Q: What does r2SCAN+rVV10 give for KV₂O₄(IO₃)₃ (space group Ima2, orthorhombic)?
A: The average volume per atom is 14.6 Å³/atom.
In the lab, KV2O4(IO3)3 (Ima2) shows a volume of 15.30 Å³/atom (293 K, diffraction).

Task: estimate the HSEsol result for dolomite (CaMg(CO₃)₂).
Answer: a-axis lattice constant 4.777 Å and unit-cell edge length c 15.843 Å
When it is measured, a = 4.84, c = 15.95 Å (dolomite).

Task: estimate the revPBE+D3 result for B3 BeTe.
Answer: calculated direct band gap 3.61 eV
In the lab, it shows a smallest direct gap of 4.1 eV (zinc blende, 300 K, optical reflection).

Task: estimate the optB86b-vdW result for filled skutterudite PrFe₄P₁₂.
Answer: a-axis lattice constant 7.803 Å
When it is measured, a = 7.815 Å (filled skutterudite).

Task: estimate the rev-vdW-DF2 result for tetragonal spinel Mn₃O₄.
Answer: enthalpy of formation -1.75 eV per atom
Measurements on it find a formation enthalpy of -1387 kJ/mol (298 K).

Task: estimate the HSE06+D3 result for B2 HfRu (space group Pm-3m, cubic).
Answer: a-axis lattice constant 3.190 Å
When it is measured, a = 3.233 Å (diffraction).

Q: What does B3LYP give for MnGa₄ (space group Im-3m, cubic)?
A: The μ_spin(Mn) is 2.65 μ_B.
Experimentally, it has an ordered moment of 0.8 μB (for Mn, at 1.5 K, by neutron powder diffraction, on a polycrystal).

Task: estimate the r2SCAN0 result for epsilon-Cu₃Sn (space group Cmcm, orthorhombic).
Answer: average volume per atom 14.0 Å³/atom
Experimentally, it has a volume of 14.29 Å³/atom (293 K, diffraction).

Q: What does BEEF-vdW give for tetragonal BaWO₄?
A: The enthalpy of formation is -2.75 eV per atom.
Experimentally, it has a formation enthalpy of -402 kcal/mol, or -2.91 eV/atom (298 K).

Task: estimate the PBE0 result for lacunar spinel GaV₄Se₈ (space group F-43m, cubic).
Answer: calculated direct band gap 1.56 eV
Experiment gives it a band gap of 0.17 eV (cubic lacunar spinel, single crystal, 300 K, infrared reflectivity).

Task: estimate the B3LYP result for AgNbO₃ (space group Pbcm, orthorhombic).
Answer: calculated energy gap 3.83 eV
Measurements on it find a band gap of 2.8 eV (polycrystal, UV-vis absorption).

Task: estimate the r2SCAN+rVV10 result for natrotantite (Na₂Ta₄O₁₁).
Answer: calculated direct band gap 4.14 eV
In experiments on it, the smallest direct gap is 4.5 eV (powder, UV-vis diffuse reflectance).

Q: What does HSE06 give for ScF₃ (space group Pm-3m, cubic) (on the r2SCAN structure) (remark: on the structure from r²SCAN, of the electrons alone, at long wavelengths)?
A: The refr. index is 1.42 and the optical birefringence is 0.000.
In experiments on it, the refractive index is 1.401 (at 589 nm, only one index listed).

Task: estimate the LDA result for Li2In2GeSe6 (space group Cc).
Answer: enthalpy of formation -0.66 eV per atom

Q: What does optB88-vdW give for EuIr₂Si₂ (space group I4/mmm, tetragonal)?
A: The longitudinal sound velocity is 4.82 km/s, the transverse acoustic velocity is 2.87 km/s and the characteristic Debye temperature Θ is 364 K.
Experimentally, it has a Debye temperature of 270 K (single crystal, calorimetric, low-temperature specific heat).

Q: What does G₀W₀@PBE give for CsIO3 (space group R3m) (on the r2SCAN structure)?
A: The calculated energy gap is 5.23 eV.
In the lab, it shows a band gap of 4.2 eV (powder).

Q: What does PBEsol give for Bi₄O₃(BO₃)₂ (space group P2₁/c, monoclinic) (remark: of the electrons alone, at long wavelengths)?
A: The refr. index is 2.36 and the optical birefringence is 0.0430.

Q: What does PBE give for KCl?
A: The ε(0) is 5.6.
In the lab, KCl (Fm-3m) shows a static permittivity of 4.49 (4.2 K).

Task: estimate the MS2 result for KTaO₃ (space group Pm-3m, cubic).
Answer: K0 209 GPa
Experiment gives KTaO3 (Pm-3m) a bulk modulus of 230 GPa.

Task: estimate the BLYP result for rock-salt YbS (remark: the same as without the splitting, since it is a metal in BLYP).
Answer: highest vibrational frequency at Γ including longitudinal-transverse optical splitting 184 1/cm
In the lab, it shows a zone-centre LO phonon of 272 cm⁻¹ (300 K).

Task: estimate the r2SCANh result for rock-salt PbTe.
Answer: K0 43 GPa
Experiment gives it a bulk modulus of 39 GPa (cubic, 298 K).

Task: estimate the G₀W₀@HSE06 result for AgAsSe2 (space group R-3m) (on the r2SCAN structure).
Answer: calculated direct band gap 1.11 eV
In the lab, AgAsSe2 (rocksalt (B1), Fm-3m) shows a band gap of 0.9 eV.

Task: estimate the PBE+D3 result for YAP (YAlO₃).
Answer: K0 198 GPa
Measurements on it find a bulk modulus of 204 GPa (room-temperature measured value quoted from Poirier).

Q: What does PBE give for Mg₃Al₂Si₃O₁₂ (space group Ia-3d, cubic)?
A: The highest vibrational frequency at Γ including longitudinal-transverse optical splitting is 1018 1/cm.